GFN1-xTB (tight binding) predicts that AlGaPAs in Pmc2₁, no. 26 has a volume of 22 Å³/atom.

MACE-MPA-0 (machine-learned potential) gives VOF in R3̄, no. 148 a volume of 11 Å³/atom.

LDA gives CdHgZnS₃ in P3m1, no. 156 (biaxially strained by -3.6% in the (0001) plane) (remark: without LO-TO splitting) a highest zone-center phonon of 353 cm-1.

PBE gives ScInSi2O7 in C2 a volume of 12 Å³/atom.

PBE predicts that InGaPAs in R3m, no. 160 (in the InAlPAs lattice) has a lowest optical phonon at the zone centre (negative if imaginary) of 54.99 cm⁻¹.

LDA predicts that an atomically thin sheet of SnS (in-plane strain: +3%, biaxial) has an ionization potential of 4.9 eV.

MACE-MPA-0 (machine-learned potential) predicts that Lu₄TiO₄Se₄ in C2/m, no. 12 has a shear modulus (Hill average) of 44.51 GPa and a Young's modulus (Hill average) of 112.7 GPa.

vdW-DF-cx predicts that Mg₂Zn₃SeTe₄ in R3m, no. 160 has a theoretical band gap of 0.8 eV.

LDA gives HfTe₂ in P3̄m1, no. 164 a density of states within about 0.2 eV of the Fermi level of 0.310 states/eV per atom and a mean Fermi velocity of 5.218 10⁵ m/s.

PBEsol predicts that Hf2VC3 in I4/mmm has a volume of 11 Å³/atom.

PBE predicts that an atomically thin sheet of SnSe (in-plane strain: +3%, biaxial) has an electron affinity of 3.6 eV.

PBEsol gives LaAgBiSb in P4/nmm, no. 129 a density of states within about 0.2 eV of the Fermi level of 0.280 states/eV per atom.

PBEsol gives Ga₃AlSb₄ in Pmm2, no. 25 a lattice constant a of 4.339 Å, a lattice constant b of 8.680 Å, a lattice constant c of 6.106 Å, a density of 5.222 g/cm³, a mean distance to the nearest neighbour of 2.649 Å and a shortest distance from Sb to its first shell of neighbours of 2.644 Å.

optB88-vdW gives Ga2TiO5 in C2/c (+1.6% uniaxial strain along [010]) a theoretical smallest direct gap of 2.364 eV.

PBE gives cubic Laves phase Au₂Na ([110] axis strained uniaxially by -0.75%) a density of states within about 0.2 eV of the Fermi level of 0.245 states/eV per atom, an energy relative to the unstrained cell of 0.350 meV/atom and a uniaxial stress, positive in tension of -0.655 GPa.

PBE0 gives In2Ga2P2SbAs in Pm (Pm order with 46% unlike pairs) (remark: doubtful: it includes the strain energy of another functional's geometry) an energy relative to the Pm order with 62% unlike pairs of 21.66 meV/atom.

PBE gives ScBN₂ in P4/mmm, no. 123 a bulk modulus of 201 GPa.

PET-OMat-S (machine-learned potential) gives RuCo₂NiSi₈ in C2/m, no. 12 (biaxially strained by -2% in the (100) plane) an energy relative to the unstrained cell of 4.307 meV/atom and a mean in-plane stress, positive in tension of -2.486 GPa.

PBEsol predicts that wolframite-type FeWO₄ has a lattice constant a of 4.647 Å, a lattice constant b of 5.660 Å, a lattice constant c of 4.931 Å, a density of 7.777 g/cm³, a mean distance to the nearest neighbour of 1.896 Å and a β of the conventional cell of 90.42 °. As measured, it has a = 4.742, b = 5.716, c = 4.971 Å (single crystal, 300 K, single-crystal XRD, on the paper's own axes) and a density of 7.5 g/cm³ (ferberite, natural mineral).

PET-MAD-S 1.6+D3(BJ) (machine-learned potential) gives ZrPtS₄ in P2/m, no. 10 ([010] axis strained uniaxially by +3%) a volume of 21 Å³/atom.

SevenNet-0 (machine-learned potential) gives Sc₂Al₂C₂Sn in R3m, no. 160 a shear modulus (Hill average) of 21.88 GPa, a Young's modulus (Hill average) of 60.41 GPa, an elastic constant C11 of 117.4 GPa, an elastic constant C12 of 94.28 GPa, an elastic constant C13 of 42.79 GPa and an elastic constant C33 of 164.3 GPa.

rev-vdW-DF2 predicts that PbSiCSn in P3m1, no. 156 has a density of states within about 0.2 eV of the Fermi level of 0.457 states/eV per atom.

SevenNet-0 (machine-learned potential) gives trigonal Cs₃Sb₂Cl₉ in P321, no. 150 a volume of 37 Å³/atom. Measurements on it find a volume of 33.68 Å³/atom (diffraction).

r2SCAN predicts that Al₂AsSb in P4̄m2, no. 115 has a formation energy of -0.4 eV/atom.

HSEsol gives Ba₂SnPbO₆ in P4/mmm, no. 123 (under 5 GPa) (remark: doubtful: the step to a band edge, which was taken from another method's bands, may not hold here) a theoretical band gap of 0.9 eV.

PET-OMAD-S (machine-learned potential) predicts that Ge₃Si₇ in Imm2, no. 44 (remark: without LO-TO splitting) has a highest zone-center phonon of 486 cm-1. When Ge3Si7 (alloy, Fd-3m) is measured, the highest zone-centre phonon is 499 cm⁻¹ (film, Raman).

MACE-MPA-0 (machine-learned potential) gives Y₃InO in Pm3̄m, no. 221 a longitudinal speed of sound in a polycrystal of 4.746 km/s, a transverse speed of sound in a polycrystal of 2.807 km/s and an elastic Debye temperature of 328.3 K.

PBEsol predicts that TiSi in Cmmm, no. 65 (biaxially strained by +3% in the (100) plane) has a theoretical band gap of 0.0 eV. In experiments on unstrained TiSi (Pnma), the band gap is 0 eV (metallic, no gap).

PBE gives CuAlBr₄ in C2/m, no. 12 a theoretical band gap of 1.2 eV. In experiments on CuAlBr4 (P-42c), the optical gap is 4.39 eV (powder, diffuse reflectance onset).

PBE+D3(BJ) gives Li2Sr2Mg2O5 in P-3m1 a volume of 12 Å³/atom.

PBE gives Li₂AuCl₃ in P3̄m1, no. 164 a hole mass (harmonic mean over directions) of 1.218 m_e.

PBE predicts that GeZrO3 in I4/m (at 0.5 GPa) has an electron effective mass of 0.48 m_e.